[PET-OMAD-S (machine-learned potential)] Si₂CGe in No. 115, -1% equibiaxial strain in (001): average volume per atom = 14.8 Å3/atom
[DFT (LDA)] Cs₂Te₃ in No. 36: direction-averaged hole mass m_h (harmonic mean) = 0.551 m_e
[DFT-PBEsol] WMoS₂Se₂, two-dimensional (2D) nanosheet, +1.5% in-plane biaxial strain: calculated minimum direct band gap = 1.461 eV
[PET-OMAD-S (machine-learned potential)] ZnCdV2O7 in C2/m, C2 order with 67% unlike pairs: average volume per atom = 12.9 Å3/atom
[PET-OMAD-S (machine-learned potential)] CdBe₂Ge₂ in No. 129 (remark: without LO-TO splitting): top zone-centre optical mode = 535 cm-1
[DFT-PBE] SnPtSe₄, two-dimensional (2D) nanosheet: electron affinity χ = 4.58 eV
[DFT-PBEsol] RuIn₂ in No. 70: minimum optical phonon frequency ω_min at the Γ point (imaginary modes negative) = 42.27 cm-1
[r2SCAN+rVV10] ZrGeO₄ in No. 119: minimum optical phonon frequency ω_min at the Γ point (imaginary modes negative) = 165.2 cm-1
[DFT-PBEsol] RhNi₂Fe₃ in No. 156: average volume per atom = 11.6 Å3/atom
[rSCAN] Ga₂PAs in No. 156, +0.8% equibiaxial strain in (0001): calculated energy gap = 1.17 eV [lab value: unstrained GaP0.5As0.5 (alloy, F-43m): band gap = 2.05 eV]
[PET-OMat-S (machine-learned potential)] TaNbN₂ in No. 156, external pressure of 10 GPa: average volume per atom = 12.8 Å3/atom
[DFT (LDA)] Mg₄SeTe₃ in No. 156, -0.5% equibiaxial strain in (0001): total (electronic + ionic) dielectric constant = 7.8
[PBE+D3(BJ)] Zn₂AsBr in No. 3, -1.6% equibiaxial strain in (001): average volume per atom = 22.2 Å3/atom
[DFT-PBEsol] LaCuS2 in P21/c, +1% uniaxial strain along [010]: average electron effective mass = 0.46 m_e
[DFT (LDA)] Mn₆RuPd in No. 187 (remark: doubtful: it includes the strain energy of another functional's geometry): E_f = -0.02 eV/atom
[MACE-MPA-0 (machine-learned potential)] HgGaS₂Cl in No. 10: minimum optical phonon frequency ω_min at the Γ point (imaginary modes negative) = -65.89 cm-1
[GFN1-xTB (tight binding)] TiS in No. 187, uniaxially strained by +2% along [0001]: average volume per atom = 15.7 Å3/atom [lab value: unstrained TiS (R-3m): volume = 14.86 Å³/atom (diffraction)]
[DFT-PBEsol] Ge₂In₂S₅, two-dimensional (2D) nanosheet: calculated minimum direct band gap = 0.920 eV
[DFT-PBE] GeSc2Te4 in I-4m2, at 4 GPa: average volume per atom = 27.5 Å3/atom
[DFT (r2SCAN)] TaSi in No. 65: volumetric mass density = 11.14 g/cm³, avg. NN distance r_NN = 2.585 Å, lattice parameter a = 3.551 Å, lattice parameter b = 4.672 Å, c lattice constant = 3.757 Å, mean distance d_avg of the 12 nearest atoms from the Ta site = 2.839 Å
[HSE06@PBE] HfPt₂SSe₅, two-dimensional (2D) nanosheet, +2% uniaxial strain along the shortest lattice vector: calculated minimum direct band gap = 1.841 eV
[PET-OMat-S (machine-learned potential)] InGaAlP₃ in No. 25: Debye temperature from elastic wave velocities = 387.4 K
[DFT (r2SCAN)] HfSiO₄ in No. 3: average volume per atom = 15.3 Å3/atom [lab value: HfSiO4 (I41/amd): volume = 10.73 Å³/atom (diffraction)]
[LAK] LaBiTi2O6 in P4/mmm, at 12 GPa: mean density of states in a window of roughly ±0.2 eV centred on E_F = 0.596 states/eV per atom